DFT-r2SCAN gives Pd4AgGa (No. 12) a volume of 15.2 Å^3/atom. DFT-r2SCAN predicts that Tb2NiAl4Si2 (No. 139) has a volume of 17.9 Å^3/atom. DFT-HSE06 gives Tm2O2S (thulium oxysulfide) (No. 164) a volume of 15.5 Å^3/atom. In the lab, it shows a volume of 15.83 Å³/atom (diffraction). r2SCANh predicts that Tl2HgTe2 (Pbam) has a volume of 37.2 Å^3/atom.